| formula | symmetry | theory | remark | formation energy [eV atom⁻¹] | experiment |
|---|---|---|---|---|---|
| CsIBr6 | R-3 | MS1 | - | -0.56 | - |
| Ga2STe2 | C2/m | MACE-MPA-0 (machine-learned potential) | doubtful: it includes the strain energy of another functional's geometry | -0.43 | - |
| NaC | P-6m2 | DFT-PBEsol | - | 2.39 | NaC (I41/acd): formation enthalpy = 0.04445 eV/atom (powder, 298.15 K, National Bureau of Standards selected value from thermochemical measurements) |
| Hg2Zn3S2Te3 | R3m | DFT-r2SCAN | - | -0.43 | - |
| TiNi7 | P-6m2 | DFT-r2SCAN | doubtful | -0.15 | - |
| ZrHf3SSe7 | Cm | r2SCAN+rVV10 | - | -1.60 | - |
| ZnPbHg6Se8 | Pm | DFT-r2SCAN | - | -0.31 | - |
| Ga4TeSe3 | Cm | SCAN+rVV10 | doubtful: it includes the strain energy of another functional's geometry | -0.52 | - |
| Pb6CdSe7 | I4/mmm | DFT-r2SCAN | - | -0.66 | - |
| Ta3MoCo3Al | P-6m2 | LAK | doubtful: it includes the strain energy of another functional's geometry | 0.41 | - |
| CoNi | P4/nmm | DFT-PBEsol | - | 0.00 | - |
| TaMn3Pd12 | P4/mmm | DFT-PBEsol | - | -0.29 | - |
| VTiMoS6 | P3m1 | r2SCAN+D3(BJ) | - | -1.19 | - |
| BeCd2Te2Se | Cm | DFT-PBEsol | - | -0.34 | - |
| AlPTe2Se2 | P1 | AM05 | - | -0.19 | - |
| La2TbAg | I4/mmm | MACE-MPA-0 (machine-learned potential) | - | -0.14 | - |
| Rh5Cu4 | I4/mmm | MACE-MPA-0 (machine-learned potential) | - | 0.08 | - |
| Rh7Co | I4/mmm | r2SCAN-L | doubtful: it includes the strain energy of another functional's geometry | 0.04 | - |
| In3Ga2NAs4 | Cm | SCAN+rVV10 | - | -0.23 | - |
| HgSc4P4Te | R3m | SCAN | doubtful: it includes the strain energy of another functional's geometry | -1.08 | - |
| HfSnPt3Se10 | P3m1 | DFT-HSE06 | doubtful: it includes the strain energy of another functional's geometry | -0.67 | - |
| Mg2CdSnO4 | Imm2 | SevenNet-0 (machine-learned potential) | - | -1.66 | - |
| MgCd4Zn3Se8 | P3m1 | MS-B86bl | doubtful: it includes the strain energy of another functional's geometry | -0.66 | - |
| CsCuC2 | P42/mmc | PET-OMat-S+D3(BJ) (machine-learned potential) | - | 0.33 | - |